crystal  space group  case  functional  remark  result  observed
CaCu2GeS4  I-42m  P substituting for S, 1 in 16  r²SCAN  -  calculated maximum bandgap in the neighbourhood of the Fermi energy 1.209 eV; calculated E$_{LUMO}$ − E$_{HOMO}$ 0.094 eV  -
BaZrO$_{3}$ (barium zirconium oxide)  R$\bar{3}$c, No. 167  Ta incorporated on the Zr sublattice (Ta$_\text{Zr}$), 1 in every 6 substituted  OFR2  -  calculated maximum bandgap in the neighbourhood of the Fermi energy 3.083 eV; calculated E$_{LUMO}$ − E$_{HOMO}$ 0.000 eV  undoped BaZrO3 (cubic perovskite, Pm-3m): band gap = 5.33 eV
Ga$_{7}$PAs$_{6}$  R3m, No. 160  neutral vacant Ga site (Va$_\text{Ga}$) (site 7 of 7), supercell size: 42 atoms  HSE  -  calculated maximum bandgap in the neighbourhood of the Fermi energy 0.567 eV; calculated E$_{LUMO}$ − E$_{HOMO}$ 0.000 eV  -
ScNi2AsO6  R3  neutral Ni vacancy (site 2 of 2), 40-atom cell  GAM  -  calculated maximum bandgap in the neighbourhood of the Fermi energy 0.642 eV; calculated E$_{LUMO}$ − E$_{HOMO}$ 0.000 eV  -
Tl$_{2}$PbZrSe$_{4}$  C2/c, No. 15  Sc incorporated on the Zr sublattice (Sc$_\text{Zr}$), 1 in every 4 substituted  HSE  -  calculated maximum bandgap in the neighbourhood of the Fermi energy 1.089 eV; calculated E$_{LUMO}$ − E$_{HOMO}$ 0.000 eV  -
Sc$_{3}$AlO$_{6}$  C2/m, No. 12  Ti incorporated on the Sc sublattice (Ti$_\text{Sc}$) (5-fold site), 1 in every 12 substituted  HISS  -  calculated maximum bandgap in the neighbourhood of the Fermi energy 4.384 eV; calculated E$_{LUMO}$ − E$_{HOMO}$ 4.384 eV; cell spin magnetic moment 1 Bohr magnetons; maximum site-projected spin moment 0.740 Bohr magnetons  -
NaTlO  Pmmn  Pb substituting for Tl, 1 in 8  AM05  doubtful: the moment doesn't fit the electron count, so bands are partly filled on this k-mesh  calculated maximum bandgap in the neighbourhood of the Fermi energy 0.732 eV; calculated E$_{LUMO}$ − E$_{HOMO}$ 0.000 eV  -
Gd2Nb2PO7  P1  middle pair  HSE  -  calculated maximum bandgap in the neighbourhood of the Fermi energy 1.873 eV; calculated E$_{LUMO}$ − E$_{HOMO}$ 1.873 eV; cell spin magnetic moment 28 Bohr magnetons; maximum site-projected spin moment 6.848 Bohr magnetons  -
MgP4  P21/c  -  DD-r2SCANH  -  calculated maximum bandgap in the neighbourhood of the Fermi energy 1.292 eV; calculated E$_{LUMO}$ − E$_{HOMO}$ 1.292 eV  -
Ga$_{7}$AlTe$_{3}$Se$_{5}$  P3m1, No. 156  -  r2SCAN+D3(BJ)  -  calculated maximum bandgap in the neighbourhood of the Fermi energy 1.000 eV; calculated E$_{LUMO}$ − E$_{HOMO}$ 1.000 eV  -
YAuO2  P63/mmc  -  WC  -  calculated maximum bandgap in the neighbourhood of the Fermi energy 2.710 eV; calculated E$_{LUMO}$ − E$_{HOMO}$ 2.710 eV  -
Ga6Al2Se5S3  P3m1  -  HSE06+D3(BJ)  -  calculated maximum bandgap in the neighbourhood of the Fermi energy 1.782 eV; calculated E$_{LUMO}$ − E$_{HOMO}$ 1.782 eV  -
SnB$_{2}$TiO$_{6}$  R$\bar{3}$, No. 148  Zr incorporated on the Ti sublattice (Zr$_\text{Ti}$), 1 in every 4 substituted  r2SCAN+rVV10  doubtful: the cell isn't fully relaxed  calculated maximum bandgap in the neighbourhood of the Fermi energy 2.347 eV; calculated E$_{LUMO}$ − E$_{HOMO}$ 2.347 eV  -
BeZn$_{5}$S$_{3}$Se$_{3}$  Cm, No. 8  As incorporated on the S sublattice (As$_\text{S}$) (site 2 of 3), 1 in every 9 substituted  GGA-PBEsol  doubtful: it relaxed to a cell whose proportions differ from the given one's by over 8%  calculated maximum bandgap in the neighbourhood of the Fermi energy 1.665 eV; calculated E$_{LUMO}$ − E$_{HOMO}$ 0.000 eV  -
Cd2SnSiO6  R3  -  HSE  -  calculated maximum bandgap in the neighbourhood of the Fermi energy 3.347 eV; calculated E$_{LUMO}$ − E$_{HOMO}$ 3.347 eV  -
NbTe$_{2}$ (niobium(IV) telluride)  -  Fe incorporated on the Nb sublattice (Fe$_\text{Nb}$) in a sheet, 1 in every 12 substituted  HISS  doubtful: the cells may be in different spin or electronic states, so their differences needn't come from the stated change  calculated maximum bandgap in the neighbourhood of the Fermi energy 0.513 eV; calculated E$_{LUMO}$ − E$_{HOMO}$ 0.513 eV; cell spin magnetic moment 9 Bohr magnetons  -
4H-carborundum  -  Ge incorporated on the Si sublattice (Ge$_\text{Si}$) (site 2 of 2), 1 in every 16 substituted  evGW0@r2SCAN  -  calculated maximum bandgap in the neighbourhood of the Fermi energy 3.215 eV; calculated E$_{LUMO}$ − E$_{HOMO}$ 3.215 eV  undoped SiC (4H polytype, P63mc): band gap = 3.26 eV
GaAl5N6  P3m1  neutral N vacancy (site 2 of 6), 48-atom cell  HSEsol  -  calculated maximum bandgap in the neighbourhood of the Fermi energy 2.838 eV; calculated E$_{LUMO}$ − E$_{HOMO}$ 0.000 eV  -
ZnN$_{6}$  C2, No. 5  -  AM05  -  calculated maximum bandgap in the neighbourhood of the Fermi energy 3.606 eV; calculated E$_{LUMO}$ − E$_{HOMO}$ 3.606 eV  -
GeS2  P42/nmc  Sn substituting for Ge, 1 in 8  evGW@r2SCAN  -  calculated maximum bandgap in the neighbourhood of the Fermi energy 3.031 eV; calculated E$_{LUMO}$ − E$_{HOMO}$ 3.031 eV  undoped GeS2 (phase not stated): band gap = 3.4 eV
Mg$_{2}$Cd$_{5}$ZnS$_{8}$  Cm, No. 8  -  GW (G₀W₀@PBEsol)  -  calculated maximum bandgap in the neighbourhood of the Fermi energy 2.533 eV; calculated E$_{LUMO}$ − E$_{HOMO}$ 2.533 eV  -
CsC2O2  C2/m  -  AK13  -  calculated maximum bandgap in the neighbourhood of the Fermi energy 3.120 eV; calculated E$_{LUMO}$ − E$_{HOMO}$ 3.120 eV  -
Pb$_{2}$SnSeTe$_{2}$  P1, No. 1  neutral vacant Se site (Va$_\text{Se}$) (next to 3 Pb and 3 Sn), supercell size: 24 atoms  M06-SX  -  calculated maximum bandgap in the neighbourhood of the Fermi energy 0.259 eV; calculated E$_{LUMO}$ − E$_{HOMO}$ 0.259 eV  -
Cu$_{2}$ZnSnS$_{4}$ (copper zinc tin sulphide)  I$\bar{4}$, No. 82  Si incorporated on the Sn sublattice (Si$_\text{Sn}$), x_Si = 20%  DD-r2SCANH  -  calculated maximum bandgap in the neighbourhood of the Fermi energy 1.567 eV; calculated E$_{LUMO}$ − E$_{HOMO}$ 1.567 eV  -
InAl7P6As2  Cm  Se substituting for As (site 1 of 2), 1 in 4  HSE  -  calculated maximum bandgap in the neighbourhood of the Fermi energy 1.785 eV; calculated E$_{LUMO}$ − E$_{HOMO}$ 0.000 eV  -
chalcopyrite CuBSe$_{2}$  -  Cr incorporated on the B sublattice (Cr$_\text{B}$), 1 in every 10 substituted  DD-PBE0  -  calculated maximum bandgap in the neighbourhood of the Fermi energy 1.130 eV; calculated E$_{LUMO}$ − E$_{HOMO}$ 0.362 eV; cell spin magnetic moment 3 Bohr magnetons; maximum site-projected spin moment 3.040 Bohr magnetons  -
TlCdZrF$_{7}$  Cmcm, No. 63  Au incorporated on the Cd sublattice (Au$_\text{Cd}$), 1 in every 4 substituted  HSE  -  calculated maximum bandgap in the neighbourhood of the Fermi energy 2.862 eV; calculated E$_{LUMO}$ − E$_{HOMO}$ 2.862 eV; cell spin magnetic moment 1 Bohr magnetons; maximum site-projected spin moment 0.683 Bohr magnetons  -
Y$_{3}$Sc$_{2}$AlPN$_{5}$  P1, No. 1  dopants on mutually distant sites  r2SCANh  -  calculated maximum bandgap in the neighbourhood of the Fermi energy 1.487 eV; calculated E$_{LUMO}$ − E$_{HOMO}$ 1.487 eV  -
Nb$_{2}$Mo$_{2}$O$_{11}$  R$\bar{3}$m, No. 166  Ta incorporated on the Mo sublattice (Ta$_\text{Mo}$), 1 in every 4 substituted  r2SCANh  -  calculated maximum bandgap in the neighbourhood of the Fermi energy 2.393 eV; cell spin magnetic moment 1 Bohr magnetons; maximum site-projected spin moment 0.492 Bohr magnetons  -
Sr2PbO4-type dicadmium stannate  -  Se incorporated on the O sublattice (Se$_\text{O}$) (5-fold site), 1 in every 16 substituted  GW (G₀W₀@r2SCAN)  -  calculated maximum bandgap in the neighbourhood of the Fermi energy 1.010 eV; calculated E$_{LUMO}$ − E$_{HOMO}$ 1.010 eV  -
In9Ga3SbSe11  Cm  close pair  HSE12  -  calculated maximum bandgap in the neighbourhood of the Fermi energy 1.272 eV; calculated E$_{LUMO}$ − E$_{HOMO}$ 1.272 eV  -
ZnPVO5  C2/c  neutral P vacancy, 32-atom cell  HISS  -  calculated maximum bandgap in the neighbourhood of the Fermi energy 2.028 eV; calculated E$_{LUMO}$ − E$_{HOMO}$ 1.415 eV; cell spin magnetic moment 3 Bohr magnetons; maximum site-projected spin moment 0.796 Bohr magnetons  -